Simulation summary

| Crystal | Space group | System | Functional | Remark | Result | measured |
|---|---|---|---|---|---|---|
| trigonal Sn2CGe | P3m1, no. 156 | - | DFT-PBE | - | lowest optical phonon at the zone centre (negative if imaginary) 46.42 cm⁻¹ | - |
| TiSe2 | - | two-dimensional (2D) nanosheet, fixed HfSe2 cell | DFT-r2SCAN | - | electron affinity 5.4 eV | - |
| trigonal GeSi3C3Sn | P3m1, no. 156 | - | DFT (LDA) | - | density of states within about 0.2 eV of the Fermi level 0.132 states/eV per atom | - |
| rhombohedral Au5Sb | R32, no. 155 | - | vdW-DF2 | - | volume 22 Å³ per atom | - |
| cubic Ac2ZnSn | Fm-3m, no. 225 | +0.5% biaxial strain parallel to (001) | DFT-PBEsol | - | volume 31 Å³ per atom | - |
| tetragonal Y2O3 | P-42_1c, no. 114 | - | DFT-r2SCAN | - | lattice constant a 7.769 Å; lattice constant c 5.905 Å; density 4.209 g/cm³; mean distance to the nearest neighbour 2.164 Å; shortest distance from Y to its first shell of neighbours 2.158 Å; longest distance from Y to its first shell of neighbours 2.334 Å | Y2O3 (cubic, Ia-3): density = 5.03 g/cm³ (theoretical density) |
| trigonal Pb2CdSe3 | P-3m1, no. 164 | - | DFT-r2SCAN | - | volume 27 Å³ per atom | - |
| rhombohedral PtNiO2 | R-3m, no. 166 | - | DFT-PBEsol | not the ground state | volume 10 Å³ per atom | - |
| tetragonal GeSi2 | I-4m2, no. 119 | under uniaxial strain of +2% in the [001] direction, other dimensions fixed | DFT-PBE | - | mean distance to the nearest neighbour 2.413 Å; shortest distance from Si to its first shell of neighbours 2.396 Å; longest distance from Si to its first shell of neighbours 2.435 Å | - |
| AuCu3-type YIn3 | Pm-3m | - | DFT-r2SCAN | - | density 7.302 g/cm³; mean distance to the nearest neighbour 3.266 Å; lattice constant a 4.619 Å; mean distance from the In site to its 12 nearest neighbours 3.266 Å | a = 4.6 Å (diffraction) |
| orthorhombic Ni2GaBi | Pmn2_1, no. 31 | +1.5% [001] uniaxial strain | DFT-PBE | - | theoretical band gap 0.0 eV | - |
| tetragonal Sr3CoFe2O6 | P4/mmm, no. 123 | - | DFT (LDA) | - | volume 12 Å³ per atom | - |
| tetragonal PbSiC2 | I-42d, no. 122 | - | DFT-PBE | - | energy of formation 0.6 eV per atom | - |
| trigonal PbSiCSn | P3m1, no. 156 | - | rVV10 | - | volume 22 Å³ per atom | - |
| trigonal TiO2 | P3_221, no. 154 | +1.6% [1-100] uniaxial strain | GW (G0W0 from PBE) | - | theoretical smallest direct gap 5.684 eV | unstrained TiO2 (anatase, I41/amd): smallest direct gap = 3.98 eV (experiment quoted from earlier work) |
| tetragonal ZrSnTe4 | P-4m2, no. 115 | - | DFT-PBEsol | - | energy of formation -0.3 eV per atom | - |